Calculated properties

formula; symmetry; system; experiment; theory; result
rock-salt LaSb; Fm-3m; (100) surface; -; DFT (r2SCAN); surface energy per unit area 0.5 J/m^2
BaThV2O8 (barium thorium vanadium oxide); I-4m2; -; -; DD-r²SCANH with spin-orbit coupling; DD-r2SCANH minimum direct gap minus fundamental gap 0.09 eV
LiSiON; R3m; -; -; hybrid DFT (HSE06); E_f -1.8 eV/atom
calcite-type magnesium carbonate; -; -; -; r²SCAN0; computed energy band gap 8.5 eV
Y5Mg; R32; -; -; DFT (r2SCAN); "crystallographic density D_x 4.05 g/cc; energy relative to competing phases 64 meV per atom; E_coh per atom 3.69 eV/atom; N(E_F) 1.07 per eV per atom"
Mn2RbSbTe; I4mm; -; -; hybrid DFT (HSE06); computed energy band gap 1.5 eV
intermetallic Lu3PdAl5; P-62m; -; -; DFT (r2SCAN); E_f -0.7 eV/atom
BiCdO2I; I4mm; -; BiCdO2I (alloy, I4/mmm): band gap = 2.52 eV (nanostructure, optical absorption edge); hybrid DFT (HSE06); computed E_g (direct) 2.83 eV